When BaPdAlIn [R3m] (at the lattice parameters of BaPdZnIn) is calculated with DFT (r2SCAN) (remark: without LO-TO splitting), the top optical phonon is 265 cm⁻¹.
We ran PET-OMAD-S (machine-learned potential) on In2Al2AsBi3 [P-4m2] (remark: without LO-TO splitting) and found that its top optical phonon is 295 cm⁻¹.
We ran r2SCAN+D3(BJ) on Ta6Te3S [Amm2] (remark: without LO-TO splitting) and found that its top optical phonon is 306 cm⁻¹.
We ran HSE06+D3(BJ) on BaMnAs [P4/nmm] (remark: doubtful: it relaxed to a cell whose proportions differ from the given one's by over 8%; without LO-TO splitting) and found that its top optical phonon is 221 cm⁻¹.
When PdS2Cl6 [P-1] (under 4 GPa pressure) is calculated with rVV10 (remark: without LO-TO splitting), the top optical phonon is 467 cm⁻¹.
When La3AuGa2 [P4/mmm] is calculated with DFT (r2SCAN) (remark: without LO-TO splitting), the top optical phonon is 131 cm⁻¹.
We ran DFT-PBEsol on Ga4Al2PSb5 [P3m1] (remark: without LO-TO splitting) and found that its top optical phonon is 346 cm⁻¹.
When Hg7S2Se3Te2 [R3m] is calculated with PET-OMAD-S (machine-learned potential) (remark: without LO-TO splitting), the top optical phonon is 254 cm⁻¹.
When γ-cuprous iodide [F-43m] is calculated with DFT-PBEsol (remark: without LO-TO splitting), the top optical phonon is 146 cm⁻¹. As measured, CuI (F-43m) has a highest zone-centre phonon of 126 cm⁻¹ (300 K, inelastic neutron scattering).
We ran DFT-PBEsol on fergusonite yttrium niobate (remark: without LO-TO splitting) and found that its top optical phonon is 799 cm⁻¹. Experimentally, it has a highest zone-centre phonon of 815 cm⁻¹ (M fergusonite (monoclinic), powder, Raman-active modes only, Raman spectroscopy).
When MgYCu2 [Fm-3m] is calculated with DFT (LDA) (remark: without LO-TO splitting), the top optical phonon is 245 cm⁻¹.
We ran PBEsol+D3(BJ) on Ga3AlPAs3 [Amm2] (+1.5% biaxial strain in the (001) plane) (remark: without LO-TO splitting) and found that its top optical phonon is 375 cm⁻¹.
We ran DFT (r2SCAN) on calcium trisulfide [Aea2] (-1.5% isotropic strain within the (001) plane) (remark: without LO-TO splitting) and found that its top optical phonon is 494 cm⁻¹.
When SrCuBi [P-6m2] is calculated with DFT-PBEsol (remark: without LO-TO splitting), the top optical phonon is 175 cm⁻¹.
When ZrNbSn [I4/mmm] (+2% biaxial strain in the (110) plane) is calculated with hybrid DFT (HSE06) (remark: without LO-TO splitting), the top optical phonon is 233 cm⁻¹.
We ran DFT (r2SCAN) on CdHgZn2S4 [P-42m] (+1.8% shear strain between [110] and [001]) (remark: without LO-TO splitting) and found that its top optical phonon is 306 cm⁻¹.
When RuNiPt2 [Fm-3m] is calculated with DFT-PBEsol (remark: without LO-TO splitting), the top optical phonon is 189 cm⁻¹.
When ZnGa2SiN4 [Pmm2] is calculated with DFT-PBEsol (remark: without LO-TO splitting), the top optical phonon is 861 cm⁻¹.
When LiSrN [P42/mmc] is calculated with DFT-PBEsol (remark: without LO-TO splitting), the top optical phonon is 626 cm⁻¹.
We ran PET-MAD-S 1.6 (machine-learned potential) on NaAgF2 [P63/mmc] (remark: without LO-TO splitting) and found that its top optical phonon is 382 cm⁻¹.
When Pb3W2N6 [I4/mmm] is calculated with DFT-PBEsol (remark: without LO-TO splitting), the top optical phonon is 835 cm⁻¹.
When Sr3SSe2 [P-3m1] is calculated with DFT (LDA) (remark: without LO-TO splitting), the top optical phonon is 238 cm⁻¹.
When LaYO2Te [I4mm] is calculated with DFT (LDA) (remark: without LO-TO splitting), the top optical phonon is 478 cm⁻¹.
We ran r2SCAN+rVV10 on NbWSe4 [Cm] (remark: without LO-TO splitting) and found that its top optical phonon is 298 cm⁻¹.